We ran PBEsol on InYN₂ (space group I4₁/amd) and found that its mean atomic volume is 14 A^3/atom.
When Mo2AuC (space group P63/mmc) is calculated with LDA, the mean atomic volume is 13 A^3/atom.
When Cd₆SSeTe₄ (space group P3m1) is calculated with rVV10 (remark: doubtful), the mean atomic volume is 27 A^3/atom.
When ZrHfSe₂Te₂ (space group P-3m1) is calculated with rVV10, the mean atomic volume is 28 A^3/atom.
When Hg₂MgTe₃ (space group Cmc2₁) is calculated with TM, the mean atomic volume is 34 A^3/atom.
Measurements on unstrained InAs (F-43m) find a volume of 27.79 Å³/atom (diffraction). We ran HSE06 on rock-salt indium arsenide (-3% uniaxial deformation along [110]) and found that its mean atomic volume is 23 A^3/atom.
When Sn₂AsTe (space group R-3m) is calculated with MACE-MPA-0 (machine-learned potential), the mean atomic volume is 28 A^3/atom.
When SnCuYS₃ (space group Ama2) is calculated with BEEF-vdW, the mean atomic volume is 23 A^3/atom.
When Al₂GaBN₄ (space group I-4) (biaxially strained by -1% in the (001) plane) is calculated with PBEsol, the mean atomic volume is 9 A^3/atom.
When LiScBaSSe₂ (space group Cmcm) is calculated with HSE06, the mean atomic volume is 23 A^3/atom.
When VCa₂O₃ (space group Immm) is calculated with HSE06, the mean atomic volume is 12 A^3/atom.
When InHCl₂ (space group R-3m) is calculated with BEEF-vdW, the mean atomic volume is 35 A^3/atom.
We ran r2SCAN on YZrCu2Sn2 (space group P-6m2) and found that its mean atomic volume is 20 A^3/atom.
We ran r2SCAN+SOC on ZnK₂GeCl₆ (space group R3) and found that its mean atomic volume is 32 A^3/atom.
When MgHgSn2As4 (space group I-4) is calculated with LDA, the mean atomic volume is 27 A^3/atom.
We ran PET-MAD-S 1.6 (machine-learned potential) on HfSn₂SiO₈ (space group Imm2) and found that its mean atomic volume is 11 A^3/atom.
When Li₂NaSeCl (space group I4mm) is calculated with LAK, the mean atomic volume is 22 A^3/atom.
When KGeSb (space group P3m1) is calculated with MS2, the mean atomic volume is 32 A^3/atom.
When CuAgHgSnS4 (space group I-4) is calculated with PBE0-1/3, the mean atomic volume is 23 A^3/atom.
We ran r2SCAN on HgSn₂Pb₃Te₆ (space group C2/m) and found that its mean atomic volume is 33 A^3/atom.
We ran HSE12s on ZnTi₂Ge₃ (space group Amm2) (biaxially strained by +2% in the (100) plane) and found that its mean atomic volume is 16 A^3/atom.
We ran r2SCAN-L on CoGe₂ (cobalt digermanide) (space group Fm-3m) and found that its mean atomic volume is 15 A^3/atom.
When SnGeSSe (space group R3m) (under an applied pressure of 0.5 GPa) is calculated with MACE-MPA-0 (machine-learned potential), the mean atomic volume is 24 A^3/atom.
We ran PBEsol on Sn₄Au₂Pd (space group R-3m) (+2% uniaxial deformation along [0001]) and found that its mean atomic volume is 23 A^3/atom.